Calculated properties

As measured, Mg2GeO4 (spinel, Fd-3m) has an optical gap of 5.1 eV (film, spectroscopic ellipsometry). tetragonal Mg2GeO4 (space group I-42d) (-3% isotropic strain within the (001) plane) was studied in optB88-vdW, where its computed lowest direct bandgap equals 3.370 eV.

In the lab, C2HgN2O2 (Cmce) shows an optical gap of 4.4 eV (optical measurement). Within GLLB-SC, orthorhombic C2HgN2O2 (space group Cmce) is found to have a computed lowest direct bandgap of 6.197 eV.

Within r2SCAN meta-GGA, rhombohedral NbWCo9Cu (space group R3m) is found to have a bulk modulus of 229 GPa.

NiPtAuZn (space group P4/mmm) (spins ferromagnetic) was studied in r2SCAN meta-GGA, where its heat of formation equals -0.2 eV atom⁻¹.

Within DFT-LDA, tetragonal Pb2CdBi2 (space group I4/mmm) is found to have a V/N of 34 Å³/atom.

tetragonal TaWNb2Si4P4 (space group I4mm) was studied in vdW-DF2, where its computed energy band gap equals 0.0 eV.

FePd2Ni5 (space group I4/mmm) was studied in EAM (force field), where its Voigt–Reuss–Hill shear modulus equals 52.92 GPa, its Young's modulus (Voigt–Reuss–Hill average) equals 141.8 GPa, its elastic tensor component C11 equals 196.1 GPa, its elastic tensor component C12 equals 122.0 GPa, its elastic tensor component C13 equals 132.7 GPa and its elastic tensor component C33 equals 165.8 GPa.

Within optB88-vdW, CaCrO2 (space group P4/mmm) (remark: not the ground state; doubtful) is found to have a spin polarization near the Fermi level of 75.14 %.

Within PBEsol+DMFT, hexagonal Fe3AlGe2 (space group P6/mmm) is found to have a computed energy band gap of 0.0 eV.

rhombohedral ZrSiO4 (space group R-3m) was studied in r²SCANh, where its computed lowest direct bandgap equals 2.728 eV.

Within MACE-MPA-0 (machine-learned potential), cubic NdGaO3 (space group Pm-3m) is found to have a heat of formation of -2.7 eV atom⁻¹.

Within DFT (PBEsol), tetragonal U2Cu4P5 (space group I4/mmm) is found to have a DOS near EF (about ±0.4 eV) of 0.939 states/eV per atom, a spin polarization near the Fermi level of 51.39 % and a maximum atom-resolved spin moment of 1.216 μB.